[r²SCAN] SbP4TaO10 [Pc]: cell volume per atom = 14.6 A^3/atom
[GGA-PBEsol] InAgLi2 [F-43m]: cell volume per atom = 17.1 A^3/atom [experiment: volume 17.74 Å³/atom (diffraction)]
[DFT-LDA] Nb5N6 [P6_3/mcm], -1.5% (11-20) biaxial strain: cell volume per atom = 10.5 A^3/atom [experiment: unstrained Nb5N6 (P63/mcm): volume 11.02 Å³/atom (diffraction)]
[SevenNet-0+D3(BJ) (machine-learned potential)] Sb4OSe4Te [Cm], -0.5% biaxial strain in the (100) plane: cell volume per atom = 26.6 A^3/atom
[PET-OMat-S (machine-learned potential)] GeSi2N4 [Pm], -1% (100) biaxial strain: cell volume per atom = 11.1 A^3/atom
[GGA-PBEsol] Hf2Zr2TiN5 [Immm]: cell volume per atom = 11.2 A^3/atom
[GGA-PBEsol] ZnCd3Te2Se2 [Pm]: cell volume per atom = 29.6 A^3/atom
[GGA-PBEsol] W2NbTaO8 [Cmm2], +1% (010) biaxial strain (remark: doubtful: the cells may differ in a second way, such as a distortion that only some of them made, so their differences needn't come from the stated change): cell volume per atom = 11.5 A^3/atom
[PET-MAD-S 1.6+D3(BJ) (machine-learned potential)] ZnCdCl2Br2 [Cm]: cell volume per atom = 25.0 A^3/atom
[DFT-LDA] rocksalt titanium nitride [Fm-3m]: cell volume per atom = 9.1 A^3/atom [experiment: volume 9.49 Å³/atom (diffraction)]
[vdW-DF-cx] PtSnSe4 [P-3m1], -0.75% (0001) biaxial strain: cell volume per atom = 23.3 A^3/atom
[GGA-PBEsol] Al4CuNiIr2 [Cmmm]: cell volume per atom = 12.9 A^3/atom
[PBE+D3(BJ)] Sn2ZnO3 [Cmm2]: cell volume per atom = 17.1 A^3/atom
[GGA-PBEsol] magnesium orthostannate [P-3m1]: cell volume per atom = 12.1 A^3/atom
[GGA-PBE] cadmium pyrophosphate [C2/m], at a pressure of 3 GPa: cell volume per atom = 12.7 A^3/atom [experiment: Cd2P2O7 (P-1) at ambient pressure: volume 12.12 Å³/atom (292 K, diffraction)]
[PBE+D3(BJ)] AgBa2Sb [Fm-3m], -0.5% (110) biaxial strain: cell volume per atom = 34.7 A^3/atom